Calculated properties

Compound; Symmetry; System; Theory; Remark; Computed bandgap [eV]; measured
Zr3AlN; Cmcm, #63; +1.6% (010) biaxial strain; r²SCAN; -; 0.00; -
CdAg3; Pm-3m, #221; -; LDA; -; 0.00; -
NaCuBi2O2Se2; P-4m2, #115; -; HSE; -; 1.47; -
Pb2SnS3; Amm2, #38; -; r²SCANh; -; 1.36; -
NaAg2TlSe2; P-3m1, #164; -; TPSSh; -; 0.50; -
Rb2KAu3Bi2; R-3m, #166; -; r²SCAN50; -; 3.25; -
scheelite-type YVO4; I4_1/a, #88; +2.4% biaxial strain parallel to (100), zero out-of-plane strain; OFR2; -; 2.94; YVO4 (I41/amd): optical gap = 3.78 eV (at an unstated temperature, by optical absorption, on a single crystal)
CsRbK4I6; C2/m, #12; -; HSE12; -; 5.12; -
Ru2Mn; P-3m1, #164; with the lattice vectors of Fe2Mn; HISS; -; 0.00; -
CH4N2Se; P2_1/c, #14; -; HSE06+D3; -; 4.90; -
Sn2TiS4Se2; P3m1, #156; -; r²SCANh; -; 1.09; -
C5H13Cl3N2Cd; P2_1, #4; -; HSE06+D3; -; 5.86; -
Cr5NiTe8; P2/m, #10; -1% (001) biaxial strain; HSE; doubtful; 0.00; -
PdPt2Si4; R-3m, #166; with the lattice vectors of PdNi2Si4; mBEEF; -; 0.00; -
Ga2TeSe4; I4/m, #87; +2% uniaxial deformation along [001], cell otherwise fixed; HSE; -; 2.31; -
Mn3Fe2Pd; P3m1, #156; -; HSE; not the ground state; 0.00; -